DFT results

formula & symmetry & case & theory & remark & result & expt. \\
\hline
Ag2ZnSiO4 & Pc & - & PET-OMAD-S (machine-learned potential) & - & average volume per atom 13 Å³ per atom & volume = 12.98 Å³/atom (diffraction) \\
tetragonal AuAgBa2Te2F2 & P-4m2 & - & DD-RSH-CAM & - & calculated bandgap 2.1 eV & - \\
orthorhombic Ta2SiGe & Pmmm & - & revTPSS & doubtful: it includes the strain energy of another functional's geometry & formation energy per atom -0.2 eV/atom & - \\
tetragonal MgRb2H4 & I4/mmm & - & HSE06 hybrid DFT & doubtful: it includes the strain energy of another functional's geometry & formation energy per atom -0.3 eV/atom & - \\
RuRhCo2Al4 & I4/mmm & +0.75% biaxial strain in the (001) plane & DFT (PBEsol) & - & average volume per atom 12 Å³ per atom & - \\
monoclinic ZnLi2SiO4 & C2/m & - & MACE-MPA-0 (machine-learned potential) & - & wavenumber of the lowest-lying optical phonon at the Brillouin zone centre (negative if imaginary) 163.1 cm^-1 & - \\
orthorhombic Ti4SrBa5O14 & Amm2 & at 1.5 GPa & r2SCAN-L & - & CBM effective mass 0.69 m0 & - \\
triclinic KPH & P1 & - & SCAN & - & formation energy per atom -0.4 eV/atom & - \\
chalcopyrite CuAlS2 & I-42d & +1% biaxial strain in the (110) plane & r2SCAN meta-GGA & - & calculated bandgap 2.3 eV & unstrained CuAlS2 (I-42d): band gap = 3.5 eV (optical absorption and thermoreflectance) \\
cubic Re2V & Fd-3m & with the lattice vectors of VMn2 & DFT (PBEsol) & - & density of states within about 0.2 eV of the Fermi energy 1.139 states/eV per atom; elastic stiffness constant C11 978.2 GPa; elastic stiffness constant C12 780.7 GPa & - \\
monoclinic TaZr2HfSe8 & P2/m & - & rev-vdW-DF2 & - & formation energy per atom -1.2 eV/atom & - \\
rhombohedral NbZrRuN2 & R3m & uniaxial [0001] strain of -2% & r2SCAN meta-GGA & - & average volume per atom 12 Å³ per atom & - \\
rhombohedral WLuN3 & R3c & - & DFT-LDA & doubtful: it includes the strain energy of another functional's geometry & formation energy per atom -1.3 eV/atom & - \\
tetragonal PdZr2Si2 & P4/mbm & - & DFT (PBEsol) & doubtful: the average over energy may be far from the value at the Fermi level itself, and can even change the other way & density of states within about 0.2 eV of the Fermi energy 0.406 states/eV per atom & - \\
triclinic C4H9NO2Se & P-1 & uniaxial [010] strain of -0.5% & r2SCAN+D3(BJ) & doubtful & hole effective mass (harmonic mean over directions) 2.664 m0 & - \\
V5Ge & Cmmm & +1.5% biaxial strain in the (100) plane & r2SCAN meta-GGA & - & density of states within about 0.2 eV of the Fermi energy 0.866 states/eV per atom; strain energy per atom 4.604 meV/atom; average in-plane normal stress (+ tensile, − compressive) 3.380 GPa & - \\